DFT results

- osmium diantimonide (OsSb₂) [Pnnm], uniaxial strain ε = +2% along [100]: GLLB-SC hole effective mass mh* harmonically averaged over directions 0.378 m0
- CaF2-type cobalt disilicide, (001) biaxial strain, ε = +0.8%: rev-vdW-DF2 (remark: without LO-TO splitting) highest Γ-point phonon frequency 335 1/cm
- ordered CuIn₀.₅Al₀.₅O₂ [C2/m], (001)-plane biaxial strain: +1%, cell clamped out of plane: DFT-r2SCAN (remark: doubtful) hole effective mass mh* harmonically averaged over directions 2.965 m0
- hexagonal boron nitride, uniaxial ε_[0001] = -2.4%, ε⊥ = 0: GLLB-SC theoretical lowest direct bandgap 6.206 eV [lab value: BN (hexagonal (layered), P63/mmc): smallest direct gap = 6.42 eV (film, 300 K, photocurrent excitation spectroscopy)]
- PbSn₂C₃ [P3m1]: DFT-PBE effective mass of electrons 0.04 m0
- gallium monotelluride (GaTe), two-dimensional crystal, in-plane strain: +0.5%, biaxial: DFT (LDA) hole effective mass mh* harmonically averaged over directions 0.324 m0
- Pb3Zr2SnO9 [Pm]: DFT-HSE06 theoretical lowest direct bandgap 4.037 eV
- ordered NiPtGe₀.₅Si₁.₅ [Pm], uniaxial strain ε = +1.6% along [010]: DFT-r2SCAN (remark: doubtful: the k-mesh, or the interpolation on it, may be too coarse) DOS within ~0.2 eV of EF 0.271 states/eV per atom
- ThP₂ [P4/nmm]: DFT-PBEsol ΔEf -1.08 eV/atom
- pyrochlore lutetium dititanate: MACE-MPA-0 (machine-learned potential) cell volume per atom 11.5 A^3/atom
- Ru2Ir2Cu3Al7 [P4mm], -1.2% biaxial strain in the (100) plane: PET-OMAD-S (machine-learned potential) E_strain 2.798 meV atom⁻¹, average of the two in-plane principal stresses (tension taken as positive) -2.907 GPa
- HgAl₃ [P-6m2]: WC min. optical phonon freq. at Γ (imag. as negative) 60.08 1/cm
- ordered In₀.₅Ga₀.₂₅Al₀.₂₅Sb [R3m], uniaxial strain ε = -1% along [11-20]: DFT-PBE theoretical energy band gap 0.00 eV
- sodium lanthanum titanate (NaLaTi₂O₆) [I-42m]: DFT-PBE (remark: doubtful) effective mass of electrons 0.80 m0
- Cd3BeSe2Te2 [P3m1]: SevenNet-l3i5+D3(BJ) (machine-learned potential) single-crystal elastic constant C44 11.01 GPa, polycrystalline Poisson's ratio ν (Hill average) 0.375, longitudinal wave speed cL in a polycrystal 3.413 km s⁻¹, polycrystalline shear wave velocity 1.527 km s⁻¹, θD from elastic constants 168.0 K
- ordered GeS₀.₅Se₀.₅, two-dimensional crystal: DFT-PBEsol hole effective mass mh* harmonically averaged over directions 0.173 m0, mean in-plane stiffness (2D Young's modulus) 40.72 N/m
- In2Ge2O7 [Fd-3m], +3.6% biaxial strain in the (001) plane, other dimensions held: HSE06@PBE theoretical lowest direct bandgap 2.217 eV [lab value: unstrained In2Ge2O7 (C2/m): band gap = 4.43 eV]
- SrCdPF [P4/nmm]: DFT-PBE min. optical phonon freq. at Γ (imag. as negative) 52.22 1/cm
- SbGaN₂ [P-4m2]: SevenNet-l3i5 (machine-learned potential) min. optical phonon freq. at Γ (imag. as negative) 125.3 1/cm
- rhombohedral BiFeO3 [R3c], at 15 GPa: LDA+U highest spin magnetic moment among all atomic sites 4.209 μ_B [lab value: BiFeO3 (rhombohedrally distorted perovskite, R3c) at ambient pressure: ordered moment = 4.11 μB (single crystal, for Fe)]
- Ba2LaFe3O9 [P-3m1]: SCAN total magnetic moment per atom 0.78 μ_B/atom
- ordered LiCd₀.₅Zn₀.₅P [R3m], (0001) biaxial strain, ε = +2%: DFT-PBEsol cell parameter a 4.227 Å, lattice parameter c 20.17 Å, mass density 4.048 g/cc, average nearest-neighbor distance ⟨dNN⟩ 2.494 Å, shortest P–neighbor distance in the first coordination shell 2.426 Å, distance from P to its farthest first-shell neighbor 2.662 Å
- ordered ScTeCl₀.₅I₀.₅ [P3m1]: GLLB-SC hole effective mass mh* harmonically averaged over directions 0.646 m0
- Co₃Pd [Imm2]: DFT-r2SCAN theoretical energy band gap 0.00 eV
- platinum diarsenide (PtAs₂) [P-3m1], relaxed from C2/m: rev-vdW-DF2 DOS within ~0.4 eV of EF 0.487 states/eV per atom, energy relative to the pyrite phase 312.5 meV atom⁻¹
- hexagonal gallium mononitride, fixed AlN cell: DFT (LDA) VRH shear modulus G 108.6 GPa, polycrystalline Young's modulus (Hill) 290.7 GPa, single-crystal elastic constant C11 456.8 GPa, single-crystal elastic constant C12 241.3 GPa, single-crystal elastic constant C13 202.6 GPa [lab value: unstrained GaN (P63mc): shear modulus = 123 GPa (isotropic average of measured elastic constants), Young's modulus = 295 GPa (nanoindentation), C11 = 390 GPa (298 K), C12 = 145 GPa (298 K); unstrained GaN (wurtzite, P63mc): C13 = 106 GPa]
- Co₆TiSiGe₅ [P6mm]: PET-OMat-S (machine-learned potential) cell volume per atom 12.8 A^3/atom
- LaEuRu4Al6 [P6/mmm]: MACE-MPA-0 (machine-learned potential) min. optical phonon freq. at Γ (imag. as negative) -30.62 1/cm
- Fe₃Co [Pmm2]: PET-OMat-S (machine-learned potential) ΔEf 0.06 eV/atom
- Ru₄RhCo₃ [Pmm2]: SevenNet-l3i5 (machine-learned potential) bulk modulus 255 GPa
- TiTe2, sheet: DFT-HSE06 (remark: doubtful: this k-mesh is coarse for a metal) workfunction 4.83 eV
- SrAu₅ [P6/mmm]: DFT-PBE ΔEf -0.46 eV/atom